Al<sub>8</sub>Cu<sub>4</sub>AgIr<sub>3</sub> (Cm, monoclinic), (100) in-plane biaxial strain of +1% / DFT (PBE) / atomic volume 15.4 Å3/atom
GaCuS<sub>2</sub> (P3m1, trigonal), (0001) in-plane biaxial strain of +1% / PET-OMat-S (machine-learned potential) / atomic volume 19.7 Å3/atom; vs lab value: unstrained GaCuS2 (I-42d): volume 18.75 Å³/atom (diffraction)
WVZrC<sub>2</sub> (R3m, rhombohedral) / DFT (PBEsol) / atomic volume 12.0 Å3/atom
TiSc<sub>3</sub>N<sub>4</sub> (Pm-3m, cubic), +3% axial strain in the [111] direction / DFT (r2SCAN) / atomic volume 11.0 Å3/atom
ordered CuS<sub>0.5</sub>Se<sub>0.5</sub> (P-6m2, hexagonal) / DFT (PBE) / atomic volume 16.2 Å3/atom
PtNiSi (F-43m) / PET-OMat-S (machine-learned potential) / atomic volume 14.7 Å3/atom
NaCl-type SnSb / DFT (r2SCAN) / atomic volume 28.9 Å3/atom; vs lab value: volume 28.79 Å³/atom (diffraction)
LiTaO3 (R-3c), -2% uniaxial strain along [0001] / DFT (PBEsol) / atomic volume 10.5 Å3/atom; vs lab value: unstrained LiTaO3 (R3c): volume 10.56 Å³/atom (diffraction)
HfPbSr<sub>2</sub>O<sub>6</sub> (Fm-3m, cubic) / DFT-LDA / atomic volume 14.2 Å3/atom
Ti<sub>2</sub>BiLiO<sub>6</sub> (Pmm2, orthorhombic), +1.2% axial strain in the [100] direction / SevenNet-0 (machine-learned potential) / atomic volume 13.7 Å3/atom
Pt<sub>3</sub>NbSe<sub>8</sub> (P2/m, monoclinic) / DFT-LDA / atomic volume 20.7 Å3/atom
Al<sub>2</sub>MgS<sub>2</sub>Se<sub>2</sub> (I4<sub>1</sub>md, tetragonal), (001) in-plane biaxial strain of +2.4% / PET-OMAD-S (machine-learned potential) / atomic volume 20.6 Å3/atom
HfPbO<sub>3</sub> (P4mm, tetragonal) / PET-OMAD-S (machine-learned potential) / atomic volume 14.0 Å3/atom; vs lab value: HfPbO3 (Pbam): volume 13.97 Å³/atom (diffraction)
Na2MnO3 (C2/m) / DFT (PBEsol) (remark: not the ground state) / atomic volume 10.3 Å3/atom
Ag<sub>4</sub>SrAsSb (R3m, rhombohedral), -0.8% axial strain in the [0001] direction / PBE+D4 / atomic volume 21.7 Å3/atom
FeNaO<sub>2</sub> (C2/m, monoclinic), +2% axial strain in the [001] direction / DFT (PBEsol) / atomic volume 10.5 Å3/atom; vs lab value: unstrained FeNaO2 (Pna21): volume 13.60 Å³/atom (diffraction)
Mn<sub>2</sub>Na<sub>2</sub>AsSb (P4mm, tetragonal), (001) in-plane biaxial strain of -0.75% / PET-OMat-S (machine-learned potential) (remark: doubtful: it relaxed to a cell whose proportions differ from the given one's by over 8%) / atomic volume 20.2 Å3/atom
Cs2PtCl6 (Fm-3m), +1.5% uniaxial strain along [001] / DFT (r2SCAN) / atomic volume 30.9 Å3/atom; vs lab value: unstrained Cs2PtCl6 (Fm-3m): volume 29.35 Å³/atom (diffraction)
EuSnO2S (P4/mmm) / DFT (PBEsol) / atomic volume 16.9 Å3/atom
Sc4InB2N7 (Cm), +0.5% biaxial strain in the (001) plane / DFT (PBE) / atomic volume 11.9 Å3/atom
zinc-blende GaAs, (110) in-plane biaxial strain of +2% / DFT (PBEsol) / atomic volume 23.4 Å3/atom; vs lab value: unstrained GaAs (F-43m): volume 22.59 Å³/atom (diffraction)
Ga<sub>2</sub>In<sub>4</sub>P<sub>3</sub>As<sub>3</sub> (Cm, monoclinic) / DFT (PBEsol) / atomic volume 24.8 Å3/atom
ordered AlP<sub>0.4</sub>As<sub>0.6</sub> (R3m, rhombohedral), (0001) in-plane biaxial strain of -1% / DFT (r2SCAN) / atomic volume 21.5 Å3/atom
Cd<sub>2</sub>ZnMgO<sub>4</sub> (Cmc2<sub>1</sub>, orthorhombic) / CHGNet 0.3.0 (machine-learned potential) / atomic volume 14.5 Å3/atom
zinc-blende HgSe / DFT (PBEsol) / atomic volume 29.0 Å3/atom; vs lab value: volume 27.98 Å³/atom (diffraction)
Al5B2P7 (Imm2) / GFN1-xTB (tight binding) / atomic volume 18.6 Å3/atom
Al<sub>2</sub>TaTi (Pmmm, orthorhombic) / DFT (r2SCAN) / atomic volume 16.3 Å3/atom
Ru<sub>3</sub>TiO<sub>8</sub> (P2/m, monoclinic) / SevenNet-l3i5 (machine-learned potential) / atomic volume 10.7 Å3/atom
KLaHf2O6 (P4/mmm) / DFT (PBE) / atomic volume 14.2 Å3/atom
ordered NiGe<sub>0.25</sub>Si<sub>0.75</sub> (Pmc2<sub>1</sub>, orthorhombic) / DFT (PBEsol) / atomic volume 12.1 Å3/atom
diamond-cubic Ge, external pressure of 3 GPa / CHGNet 0.3.0 (machine-learned potential) / atomic volume 23.0 Å3/atom; vs lab value: Ge (Fd-3m) at ambient pressure: volume 22.64 Å³/atom (298 K, diffraction)
Sn<sub>2</sub>GaAu<sub>2</sub>Sb (P-4m2, tetragonal) / DFT (PBEsol) / atomic volume 23.6 Å3/atom